First-principles data

formula & space group & case & method & remark & volume [A^3/atom] & experiment \\
\hline
cubic ZrO$_2$ & - & at 2.5 GPa & rigid-ion Morse (force field) & - & 10.9 & ZrO2 (Fm-3m) at ambient pressure: volume 11.34 Å³/atom (diffraction) \\
BaPbTi$_2$O$_6$ & Fm$\bar{3}$m & - & LDA & - & 12.1 & - \\
cubic SrNbO$_3$ & - & -1.5% (110) biaxial strain & PBE & - & 13.2 & unstrained SrNbO3 (Pnma): volume 13.07 Å³/atom (diffraction) \\
In3GaAs4 & P-43m & +1.6% uniaxial strain along [111] & MACE-MPA-0 (machine-learned potential) & - & 28.5 & - \\
w-BN & - & +1.6% (10$\bar{1}$0) biaxial strain & r2SCAN+D3(BJ)-ATM & - & 6.0 & unstrained BN (F-43m): volume 5.91 Å³/atom (diffraction) \\
VSi$_2$ & I4/mmm & - & PET-OMat-S (machine-learned potential) & - & 12.9 & VSi2 (P6422): volume 12.82 Å³/atom (diffraction) \\
Al$_2$B$_2$N$_3$Sb & Amm2 & at 16 GPa & PBE & - & 11.1 & - \\
wurtzite GaAs & P6$_3$mc & +1.2% [11$\bar{2}$0] uniaxial strain & Tersoff (force field) & - & 22.7 & unstrained GaAs (F-43m): volume 22.59 Å³/atom (diffraction) \\
Hf$_2$TiN$_3$ & P$\bar{3}$m1 & +1.5% (0001) biaxial strain & PET-OMAD-S (machine-learned potential) & - & 10.9 & - \\
Ag$_6$InSi & P4/mmm & - & PBEsol & - & 16.9 & - \\
MnFeCo$_6$ & P4/mmm & - & PBEsol & doubtful & 10.4 & - \\
2H-CuAlO2 & P63/mmc & -4.5% uniaxial strain along [0001] & PBEsol & - & 9.8 & unstrained CuAlO2 (P63/mmc): volume 9.99 Å³/atom (diffraction) \\